Computed values

formula  symmetry  theory  calculated band gap [eV]  measured
GaPO4  I-4  G0W0 with spin-orbit coupling  8.61  GaPO4 (P3121): band gap = 7.1 eV
MgAgAs  F-43m  HSE06 hybrid DFT  0.14  -
Hg2S3O10  P2/c, no. 13  HSE06 hybrid DFT  4.36  -
Cd3I4Br2  Pmmn, no. 59  HSE06 hybrid DFT  3.07  -
SbNF8  P1, no. 1  HSE06 hybrid DFT  4.48  -
Mg9Se8I2  R-3m  r2SCAN+rVV10  2.31  -
rubidium calcium carbonate fluoride  P-6m2, no. 187  HSE06 hybrid DFT  6.15  -
CuCd2GaTe4  I-42m, no. 121  HSE06 hybrid DFT  1.34  -
BaSrTh2O6  Pmc21, no. 26  HSE06 hybrid DFT  5.54  -
AgTaOCl4  C2, no. 5  HSE06 hybrid DFT  3.33  -
Ba6CdSn3Nb2O18  I4mm, no. 107  HSE06 hybrid DFT  3.47  -
palladium sulfide  P42/mmc, no. 131  r2SCAN+rVV10  0.00  PdS (P42/m): band gap = 1.6 eV
BaBi2O4  C2/m  HSE06 hybrid DFT  3.78  -
Os3O3Br4Cl2  Immm  optB86b-vdW  0.11  -
zinc silicate  I-42m, no. 121  HSE06 hybrid DFT  4.62  Zn2SiO4 (willemite, R-3): band gap = 5.4 eV
zirconium trichloride  C2/m, no. 12  HSE06 hybrid DFT  1.18  -
Y2Rh5Zn2  R-3m  r2SCAN meta-GGA  0.00  -
Hg2GeS4  I-4, no. 82  r2SCAN meta-GGA  1.40  -
Bi2TiO5  Cmc21, no. 36  HSE06 hybrid DFT  3.88  -
CsMgSb  P63/mmc  r2SCAN+rVV10  1.25  -
potassium trichloride  C2/m, no. 12  r2SCAN+rVV10  2.22  -
AuSi3P3  R3m, no. 160  r2SCAN+rVV10  0.10  -
Y2TeO6  P321, no. 150  HSE06 hybrid DFT  5.30  -
SrCdSnO4  P2/m, no. 10  HSE06 hybrid DFT  3.15  -
NaAsS2  P21, no. 4  r2SCAN meta-GGA  1.68  NaAsS2 (P21/c): band gap = 2.23 eV
Ir5Zn2GeB2  Pmmm, no. 47  r2SCAN meta-GGA  0.00  -
TiO(SeO4)  P212121, no. 19  HSE06 hybrid DFT  4.50  -
LaAu2  Imma, no. 74  r2SCAN+rVV10  0.00  -
La3Ru2Ge3  Cmcm, no. 63  r2SCAN meta-GGA  0.00  -
TlCuZrSe3  Cmcm  HSE06 hybrid DFT  1.05  -
Sr2LuTaO6  P21/c  HSE06 hybrid DFT  5.49  -
KPtZn  P4/nmm, no. 129  r2SCAN meta-GGA  0.00  -